Nb2WTaC4 [Cm, No. 8] by DFT-PBEsol → volume per atom 11 Å^3/atom
In2ZnHfN4 [Pm, No. 6] by DFT-PBEsol (remark: doubtful) → ε_s 13
BiSbSe2Te [P21/m, No. 11], at 3 gigapascals by BEEF-vdW → calculated lowest direct bandgap 0.406 eV; vs measured: BiSbSe2Te (tetradymite solid solution, R-3m) at ambient pressure: band gap = 0.3 eV (77 K, scanning tunneling spectroscopy)
YRu2In2C [P4/mmm, No. 123] by PBEsol+DMFT → calculated band gap 0.0 eV
BaSr3O4 [Pm-3m, No. 221] by DFT-PBEsol → volume per atom 18 Å^3/atom
AgCuIn2Te4 [I-42m, No. 121], +1% (001) biaxial strain by DFT (LDA) → volume per atom 31 Å^3/atom
Zn3WN4 [I-42m, No. 121], -1% (100) biaxial strain by DFT-HSE06 → calculated lowest direct bandgap 3.461 eV
In2Ga2S2TeSe [Pm, No. 6] by DFT (LDA) → formation energy -0.5 eV/atom